DFT results

Compound	Symmetry	Case	Method	Volume per atom [Å³/atom]	measured
tetragonal CeAu₄Ga₂	I4/mmm, #139	-	DFT (r2SCAN)	19.1	-
monoclinic Lu₂AgF₇	C2/m, #12	-	hybrid DFT (HSE06)	12.5	-
SrHfF6	Cmme	-	hybrid DFT (HSE06)	13.8	SrHfF6 (P21/c): volume 15.94 Å³/atom (293 K, diffraction)
Ba3Dy2O3(BO3)2	P63/mmc	-	DFT (r2SCAN)	15.9	-
IrSbTe	P213	-	DFT (PBE)	22.7	-
orthorhombic ZrIr	Cmcm, #63	NM calculation	DFT (r2SCAN)	18.2	ZrIr (Pm-3m): volume 18.26 Å³/atom (diffraction)
hexagonal BaHgO₂	P6₃22, #182	-	DFT (r2SCAN)	21.2	volume 20.59 Å³/atom (diffraction)
orthorhombic ZrSi₂	Pnma, #62	-	DFT (PBE)	17.0	ZrSi2 (Cmcm): volume 16.71 Å³/atom (diffraction)
orthorhombic K₃NaNi₂As₄	Pmmn, #59	-	r²SCAN+rVV10	24.0	-
tetragonal Ag₂HgGeTe₄	I-4, #82	-	DFT (r2SCAN)	32.3	-
tetragonal Ni₂MnSi	I4/mmm, #139	-	DFT (r2SCAN)	11.4	-
orthorhombic NbNiPd	Imm2, #44	-	DFT (r2SCAN)	14.3	-